| Compound | Space group | Case | Theory | Cell volume per atom [Å^3/atom] | observed |
|---|---|---|---|---|---|
| AgIn2AsTe2 | I-4m2 | - | r²SCAN | 32.1 | - |
| double perovskite Ba₂YSbO₆ | Fm-3m | - | r²SCAN | 15.0 | - |
| TiNb₅ | Cmmm | at 5 GPa | PBEsol | 16.8 | - |
| TaWMo₄ | Cmmm | - | r²SCAN+SOC | 16.0 | - |
| Cs₂NaIrCl₆ | P-3m1 | - | PBEsol | 29.6 | - |
| FeCoTe₂ | P-3m1 | - | PET-OMat-S (machine-learned potential) | 17.3 | - |
| AgAlS₂ | R3m | - | r²SCAN | 18.5 | AgAlS2 (P3m1): volume 18.14 Å³/atom (diffraction) |
| MgTiIrZn | F-43m | - | PBEsol | 14.9 | - |
| KScO2 | P4/nmm | - | PBEsol | 16.3 | - |
| RbKPdCl₄ | Pmmm | - | vdW-DF2 | 31.8 | - |
| La₂NiZn | Amm2 | - | r²SCAN | 25.6 | - |
| ScTlSnBr6 | P312 | - | r²SCAN+rVV10 | 34.8 | - |